Computed values

crystal; space group; case; functional; remark; result; measured
GaHBr; C2/m; -; DFT (PBEsol); -; calculated lowest direct band-gap energy E_dir 2.061 eV; -
15R-silicon carbide; -; +0.8% uniaxial deformation along [11-20]; DFT (PBEsol); -; V/N 10.4 Å³ per atom; unstrained SiC (P3m1): volume 10.33 Å³/atom (diffraction)
niobium vanadium oxide (NbVO5); Ama2; -; HSE03; -; m_e* 0.79 m_0; -
Nb3V2Cr intermetallic; Cmmm; -; r2SCAN meta-GGA; -; mean density of states in a window of roughly ±0.2 eV centred on E_F 1.355 states/eV per atom; -
Pb4Hg2Se2TeS3; C2; -; r2SCAN meta-GGA; doubtful; harmonic mean of the directional hole effective masses 0.794 m_0; -
yttrium oxyorthogermanate; Cmc2_1; (001) in-plane biaxial strain of +1%; r2SCAN meta-GGA; -; "first-shell Y bond distance (max.) 2.458 Å; relative change in the (001) interplanar spacing -0.478 %"; -
TiNiAl2; P4/mmm; -; DFT (PBEsol); -; "mean density of states in a window of roughly ±0.2 eV centred on E_F 0.507 states/eV per atom; mean Fermi velocity ⟨v_F⟩ 3.799 10⁵ m/s; orientationally averaged unscreened plasma frequency 4.309 eV; unscreened plasma energy in the basal plane 4.245 eV; Drude plasma frequency for light polarized along c 4.433 eV; orientation-averaged ρλ product 12.25 10⁻¹⁶ Ω m²"; -
Rb2TeBr4I2; C2/m; -; MACE-MPA-0 (machine-learned potential); -; V/N 41.8 Å³ per atom; -
LaGd3Y4Bi4; C2/m; -; r2SCAN meta-GGA; -; "mean density of states in a window of roughly ±0.4 eV centred on E_F 0.695 states/eV per atom; spin polarization near the Fermi level -2.24 %; largest local magnetic moment (spin contribution) 7.737 μB; mixing energy relative to LaYBi and GdYBi in the I4/mmm structure 8.7 meV per atom"; -
ZrMnPt intermetallic; P4/nmm; -; HSE06 hybrid DFT; not the ground state; minimum optical phonon frequency ω_min at the Γ point (imaginary modes negative) 71.15 cm⁻¹; -
YCuOS; P4/nmm; at a pressure of 5 GPa; Hartree-Fock; -; minimum optical phonon frequency ω_min at the Γ point (imaginary modes negative) 49.49 cm⁻¹; -
beryllium mercury sulfide (BeHgS2); Pmc2_1; -; r2SCAN+D4; -; V/N 19.2 Å³ per atom; -